Task: estimate the HSE06 result for lithium nickel oxide (LiNiO2) (space group P-1, triclinic).
Answer: band gap by HSE06 1.50 eV
Experiment gives LiNiO2 (R-3m) a band gap of 0.4 eV (powder).

Task: estimate the r2SCAN result for YZnSn2 intermetallic (space group P4/nmm, tetragonal).
Answer: density 6.99 g/cm³, energy above competing phases 32 meV/atom, cohesive energy 3.51 eV/atom and states at Fermi level 0.39 per eV per atom

Task: estimate the r²SCAN+D4 result for Al2Bi3Te3I2Br7 (space group Cm, monoclinic).
Answer: calculated excess of a free layer's least direct gap over its band gap 0.25 eV, depth of a free layer's highest filled level below the vacuum's 6.16 eV, step in the vacuum level across a free layer 3.04 eV, calculated excess of a free layer's band gap over the crystal's -0.93 eV and net moment of a free layer 0 μB per nm²

Q: What does r²SCAN+U+rVV10 give for lithium nickel oxide (Li3Ni4O7) (space group R3, rhombohedral)?
A: The formation energy is -1.44 eV/atom.